When MnSn(BO3)2 (R-3) is calculated with PBEsol+U+V, the d-state share of the valence band edge calculated with PBEsol+U+V is 18 %, the average linear-response Hubbard U is 6.67 eV and the mean extended Hubbard parameter V for metal–ligand pairs (linear response) is 0.84 eV.

We ran DFT-r2SCAN on RbNa2CoO2 (I4/mmm) and found that its volume per atom is 16.9 Å^3/atom.

We ran r²SCAN+rVV10 on In$_{4}$NaBr$_{5}$ (No. 63) and found that its mass density is 4.67 g/cc, its energy above the convex hull of competing phases is 44 meV atom⁻¹ and its atomization energy per atom is 2.82 eV/atom.

We ran DFT-r2SCAN on ZrFe2P2 (Pnma) (no spin) and found that its calculated E$_{g}$ (direct) is 0.36 eV.

When VNiP (Pnma) (double counting: fixed, kelvin: 600) is calculated with PBEsol+DMFT at 600 K with a fixed double counting, paramagnetic, the calculated paramagnetic-phase band gap from dynamical mean-field theory is 0.0 eV, the ratio of the DMFT effective mass to the band mass is 1.4, the γ per formula unit (DMFT) is 5.5 mJ/(mol K²), the largest long-lived local moment along one axis in paramagnetic DMFT is 0.4 Bohr magnetons and the maximum root-mean-square z component of the instantaneous local moment in DMFT is 1.95 Bohr magnetons.

We ran DFT (LDA) on Mn$_{2}$Ge (No. 194) and found that its E(lowest collinear) − E(noncollinear) is 7.2 meV per magnetic atom, its non-collinear energy gain ΔE at fixed cell and atomic positions is 7.0 meV per magnetic atom, its energy lowering from the trial's own spin structure to the most stable one found, whether collinear or non-collinear is 13.4 meV per magnetic atom, its angle between the nearest non-collinear spins is 112 degrees, its net magnetic moment per magnetic atom with unconstrained spin directions is 1.35 Bohr magnetons and its net magnetization μ₀M with unconstrained spin directions is 0.73 T.

When Hg$_{3}$AsS$_{4}$Cl (No. 186) is calculated with DFT-HSE06, the calculated band gap is 2.28 eV. Measurements on Hg3AsS4Cl (P63mc) find an optical gap of 2.41 eV (taken as an indirect gap, at room temperature, from a Tauc plot of absorption, on a single crystal).

When UCa$_{2}$O$_{4}$ (No. 55) is calculated with r²SCAN+U (remark: the magnetic order is undecided), the largest site-resolved magnetic moment is 1.63 Bohr magnetons, the volume magnetization μ$_{0M}$ is 0.23 T and the FM stabilisation energy against the most favourable competing order is 0.0 meV per magnetic atom.

When Ni$_{3}$U$_{2}$Si (No. 194) is calculated with DFT-r2SCAN, the mass density is 12.77 g/cc, the energy above the convex hull of competing phases is 2 meV atom⁻¹, the atomization energy per atom is 5.39 eV/atom and the total DOS at the Fermi energy is 0.98 per eV per atom.

We ran DFT-PBE on BiBa$_{2}$O (No. 140) and found that its volume per atom is 34.0 Å^3/atom.

When MnCoLi$_{2}$O$_{4}$ (No. 10) is calculated with r²SCAN+U, the largest site-resolved magnetic moment is 2.67 Bohr magnetons, the volume magnetization μ$_{0M}$ is 0.00 T and the FM stabilisation energy against the most favourable competing order is -39 meV per magnetic atom.

We ran r²SCAN+U on LiMgFeF6 (P42nm) (remark: the magnetic order is undecided) and found that its largest site-resolved magnetic moment is 4.11 Bohr magnetons, its volume magnetization μ$_{0M}$ is 0.60 T and its FM stabilisation energy against the most favourable competing order is 0.0 meV per magnetic atom.

We ran the Hubbard-I limit (on PBEsol, with multiplets scaled to measurement) on GdPtCu2Zn2 (Imm2) and found that its f-ion oxidation state (Hubbard-I) is 3 and its energy to transfer an electron from the valence band to the f shell (Hubbard-I) is 5.4 eV.

We ran DD-RSH-CAM with spin-orbit coupling on Tl$_{3}$SbS$_{3}$ (No. 160) and found that its calculated excess of the smallest direct bandgap over the fundamental bandgap at the DD-RSH-CAM level is 0.10 eV.

When Bi$_{3}$Au$_{3}$Li (No. 176) is calculated with DFT-r2SCAN, the magnetic moment is 0.00 μ_B/atom.

When Cu$_{3}$Li$_{8}$Sb$_{4}$ (No. 215) is calculated with DFT-r2SCAN, the formation energy per atom is -0.49 eV/atom.